LaN (P6$_3$/mmc) / optB88-vdW / volume 18.4 Å³/atom; vs experimental value: LaN (Fm-3m): volume = 18.30 Å³/atom (diffraction)
HgCu$_2$BrCl$_2$I (P1), under biaxial strain of +0.8% in the (001) plane / HSE06 hybrid DFT / volume 28.7 Å³/atom
AlCuF$_5$ (Immm) / r2SCAN meta-GGA / volume 11.3 Å³/atom
CaCdTe$_2$ (P4/mmm) / r2SCAN+SOC / volume 30.5 Å³/atom
Au$_3$Nb$_4$ (P6/mmm) / HSE06 hybrid DFT / volume 17.7 Å³/atom
WV$_3$ (Cmcm) / r2SCAN+rVV10 / volume 13.8 Å³/atom
ZnHg$_2$MgCd$_2$S$_6$ (Cm) / DFT (PBEsol) / volume 23.5 Å³/atom
SnGe$_2$C (Pmm2) / DFT-LDA / volume 18.2 Å³/atom
Zr3ScAu4 (I4mm) / MACE-MPA-0 (machine-learned potential) / volume 19.9 Å³/atom
MgP$_4$O$_8$ (P-1) / HSE06 hybrid DFT / volume 13.5 Å³/atom
L10 RhV / DFT (PBEsol) / volume 13.2 Å³/atom; vs experimental value: volume = 13.58 Å³/atom (diffraction)
K2PbSeSO8 (R3m) / r2SCAN+rVV10 / volume 14.3 Å³/atom
CaMg$_2$NBi (P4/mmm) / DFT-LDA / volume 18.3 Å³/atom
GaTe (R-3m), -0.75% axial strain in the [11-20] direction / rVV10 / volume 31.6 Å³/atom; vs experimental value: unstrained GaTe (C2/m): volume = 29.94 Å³/atom (diffraction)
ReB$_2$ (P6$_3$/mmc) / HSE06 hybrid DFT / volume 8.8 Å³/atom
gamma′-GaSe / rev-vdW-DF2 / volume 25.0 Å³/atom; vs experimental value: GaSe (P63/mmc): volume = 24.13 Å³/atom (diffraction)
CdMg$_2$BN$_3$ (P6$_3$/mmc) / DFT-LDA / volume 13.4 Å³/atom
SnCa$_3$Se$_4$ (P4/mmm), under biaxial strain of -1.6% in the (001) plane / CHGNet 0.3.0 (machine-learned potential) / volume 26.7 Å³/atom
In$_3$Ni$_3$Rh$_3$ScY$_2$ (Imm2), under biaxial strain of -0.5% in the (010) plane / r2SCAN+rVV10 / volume 16.7 Å³/atom
Al$_6$PdY$_2$ (P-3m1) / PET-MAD-S 1.6 (machine-learned potential) / volume 18.9 Å³/atom
MgIr$_3$ (Cmmm) / rVV10 / volume 15.2 Å³/atom
wurtzite CdS (P63mc) / r2SCAN+D3(BJ)-ATM / volume 25.1 Å³/atom; vs experimental value: volume = 25.12 Å³/atom (diffraction)
ZnPb$_3$STe$_3$ (R3m) / PET-MAD-S 1.6 (machine-learned potential) (remark: doubtful: this method may have relaxed the cell to another structure than the given one) / volume 30.7 Å³/atom
RhIr$_2$ (Immm) / SevenNet-l3i5 (machine-learned potential) / volume 14.5 Å³/atom
NaKCsSb (P-3m1) / DFT (PBEsol) / volume 40.2 Å³/atom
AlIn$_5$P$_4$As$_2$ (P3m1), under biaxial strain of +0.8% in the (0001) plane / PET-MAD-S 1.6 (machine-learned potential) / volume 26.0 Å³/atom
Cu$_2$MgSiSeTe$_3$ (Cm) / r2SCAN meta-GGA / volume 26.2 Å³/atom
Al$_3$P$_2$As (P3m1), -0.75% axial strain in the [1-100] direction / GFN1-xTB (tight binding) / volume 21.4 Å³/atom
Al$_2$Te$_5$ (Cmc2$_1$) / HSE06+D3(BJ) / volume 29.9 Å³/atom
In$_3$ScO$_6$ (P-6m2) / SevenNet-l3i5 (machine-learned potential) / volume 13.6 Å³/atom
Ge$_6$SiC (R3m), -1% axial strain in the [0001] direction / GFN1-xTB (tight binding) / volume 21.0 Å³/atom
Pd$_2$W (Immm) / PET-OMAD-S (machine-learned potential) / volume 14.6 Å³/atom